Simulation summary

V2CSn MAX phase (P63/mmc, hexagonal), (11-20) surface plane, film thickness 7.7 Å
functional: r2SCAN+D3(BJ)-ATM+SOC
WF: 4.1 eV

GdLa2O3, (10-10) film, about 9 Å thick (on the ordered crystal's own axes), with Lu for the outermost La
functional: DFT-r2SCAN
electronic density of states near the Fermi level (within about 0.2 eV): 0.265 states/eV per atom
spin polarization ratio near the Fermi energy: -19.03 %
largest atomic spin magnetic moment: 6.970 Bohr magnetons

manganese hexafluorotitanate (MnTiF6) (Fm-3m, cubic), (001) surface plane, film thickness 11.9 Å
functional: DFT-PBEsol
surface energy σ: 0.3 J m⁻²

RuSr3C4 (C2/m, monoclinic)
functional: MS-PBEl
electronic density of states near the Fermi level (within about 0.2 eV): 0.133 states/eV per atom

Al3Co2Ti (P4/mmm, tetragonal), Ge-for-Al substitution (8-fold site), site fraction 1/12
functional: vdW-DF3-opt2
electronic density of states near the Fermi level (within about 0.4 eV): 0.629 states/eV per atom

NiSc2La (P4/mmm, tetragonal), (110) surface plane, film thickness 4.6 Å
functional: DFT-HSE06
WF: 3.1 eV

θ-Al2Cu (I4/mcm), Sb substituting for Al, 25% Sb
functional: WC
electronic density of states near the Fermi level (within about 0.4 eV): 0.313 states/eV per atom

Mn3Nb2Ge (R-3m, rhombohedral), neutral Ge-on-Nb antisite defect, 24-atom supercell, referenced to the pure elements
functional: mBEEF
remark: doubtful: it includes the strain energy of another functional's geometry
E_f: 0.6 eV

CoRu2Mo (P-6m2, hexagonal), (11-20) surface plane, film thickness 6.7 Å
functional: DFT-r2SCAN
electronic density of states near the Fermi level (within about 0.2 eV): 0.825 states/eV per atom
spin polarization ratio near the Fermi energy: -12.11 %
largest atomic spin magnetic moment: 2.140 Bohr magnetons

AlW2 (P-3m1, trigonal), (11-20) surface plane, film thickness 6.6 Å
functional: r2SCAN+SOC
surface energy σ: 2.7 J m⁻²

InZn2PN4 (Pmn21, orthorhombic), Zr-for-In substitution, site fraction 1/4
functional: DFT-PBEsol
remark: doubtful: the moment doesn't fit the electron count, so bands are partly filled on this k-mesh
total magnetization of the cell: 0.531 Bohr magnetons
largest atomic spin magnetic moment: 0.185 Bohr magnetons

PtRuW2 (I4/mmm, tetragonal), neutral Pt-site vacancy, supercell size: 32 atoms
functional: DFT-HSE06
electronic density of states near the Fermi level (within about 0.4 eV): 0.406 states/eV per atom

Zn4CdSe4Te (I-4m2, tetragonal)
functional: PET-OMAD-S (machine-learned potential)
VRH shear modulus G: 23.39 GPa
E_Hill: 61.71 GPa
single-crystal elastic constant C11: 94.89 GPa
single-crystal elastic constant C12: 28.01 GPa
single-crystal elastic constant C13: 47.31 GPa
single-crystal elastic constant C33: 76.43 GPa

Ga2AuBa, (11-20) film, ~9 Å thick, indexed on the ordered crystal's axes, outermost Ga replaced by In
functional: DFT-PBEsol
WF: 3.6 eV

MoHf2Ti2C5 (R-3m, rhombohedral), neutral B interstitial defect, supercell size: 40 atoms
functional: HISS
electronic density of states near the Fermi level (within about 0.4 eV): 0.183 states/eV per atom

CdZnSSe (P3m1)
functional: PBEsol0
calculated largest gap near EF: 2.300 eV
calculated occupied-unoccupied gap: 2.300 eV
experimental value: Cd0.5Zn0.5S0.5Se0.5 (wurtzite, P63mc): band gap = 2.43 eV (film, 300 K, optical transmission)

PbTe3 (P4/nmm, tetragonal), Cl-for-Te substitution (next to 6 Te), site fraction 1/24
functional: mBEEF
electronic density of states near the Fermi level (within about 0.4 eV): 0.431 states/eV per atom

Ti2ScSr3O9 (P-3m1, trigonal), La-for-Sr substitution (site 2 of 2), site fraction 1/6
functional: DFT-PBEsol
lattice constant a: 5.584 Å
unit-cell edge length c: 6.838 Å
mean dopant-site bond length (CN = 12): 2.760 Å
relative change in mean atomic volume: -0.433 %

In4Rh3 (R-3m, rhombohedral)
functional: BEEF-vdW
electronic density of states near the Fermi level (within about 0.4 eV): 0.480 states/eV per atom

Ga5IrHf (P4/mmm, tetragonal), neutral Hf self-interstitial, supercell size: 28 atoms
functional: r2SCAN-L
electronic density of states near the Fermi level (within about 0.4 eV): 0.354 states/eV per atom

LaCu2P2 (I4/mmm), (100) surface, 5.8 Å film
functional: DFT-HSE06
remark: doubtful: it includes the strain energy of another functional's geometry
surface energy σ: 1.4 J m⁻²

ZrSSe (Pmn21), sheet, 5 layers
functional: r2SCAN+D3(BJ)-ATM
CBM effective mass: 0.72 m_e

Sn2PbCaO6 (Amm2, orthorhombic), neutral O-site vacancy (site 2 of 4), supercell size: 30 atoms
functional: DFT-HSE06
calculated largest gap near EF: 2.474 eV
calculated occupied-unoccupied gap: 2.474 eV

Rh8ZrSb2 (Immm, orthorhombic), neutral H interstitial defect, supercell size: 33 atoms
functional: DFT-PBEsol
electronic density of states near the Fermi level (within about 0.4 eV): 0.764 states/eV per atom

PdCo2 (P-62m, hexagonal), (10-10) surface plane, film thickness 15.5 Å
functional: DFT-r2SCAN
electronic density of states near the Fermi level (within about 0.2 eV): 0.720 states/eV per atom
spin polarization ratio near the Fermi energy: -65.86 %
largest atomic spin magnetic moment: 2.198 Bohr magnetons

Cu4PtRh (P4/mmm, tetragonal), (110) surface plane, film thickness 7.7 Å
functional: TM
remark: doubtful: it includes the strain energy of another functional's geometry
surface energy σ: 2.3 J m⁻²

NiTiSrAs2 (I-4m2, tetragonal), (100) surface plane, film thickness 3.9 Å
functional: DFT-r2SCAN
calculated Eg^dir: 0.660 eV

rhombohedral barium cyanamide, Al-for-C substitution, site fraction 1/12
functional: PET-OMat-S+D3(BJ) (machine-learned potential)
substitution energy: 3.0 eV

La2STe2 (Cmc21, orthorhombic), Sb-for-Te substitution (10-fold site), site fraction 1/12
functional: DFT (LDA)
remark: doubtful: it includes the strain energy of another functional's geometry
substitution energy: 2.0 eV

ScPoBr (Pmmn)
functional: r2SCAN+D3(BJ)
CBM effective mass: 0.98 m_e

Pt3Nb2 (C2/m, monoclinic), Fe-for-Pt substitution (next to 8 Nb and 4 Pt), site fraction 1/21
functional: DFT-HSE06
electronic density of states near the Fermi level (within about 0.4 eV): 0.497 states/eV per atom

W2SrO6 (C2/m, monoclinic)
functional: PET-MAD-S 1.6 (machine-learned potential)
remark: without LO-TO splitting
highest Γ-point phonon frequency: 768 cm-1